Calculated properties

ilmenite-type MgGeO3 in R-3, +0.5% [0001] uniaxial strain
functional: DFT-LDA
theoretical smallest valence-to-conduction band gap at the same k-point: 4.155 eV
experiment: unstrained MgGeO3 (Pbca): optical gap = 5.68 eV (polycrystal, 295 K, diffuse reflectance)

Se4 Si1 Zn2 in I-42d
functional: SevenNet-0 (machine-learned potential)
C44: 16.83 GPa
Poisson's ratio (Hill): 0.320
aggregate compressional wave velocity V_P: 3.309 km/s
transverse wave speed c_T in a polycrystalline solid: 1.701 km/s
elastic-constant Debye temperature T_D: 195.7 K

Pb1 Pt2 Si2 in P63/mmc
functional: BEEF-vdW
formation energy: -0.34 eV atom⁻¹

Ag1 Al6 Ni1 Pt2 in P3m1
functional: DFT (r2SCAN)
density of states within about 0.2 eV of the Fermi energy: 0.187 states/eV per atom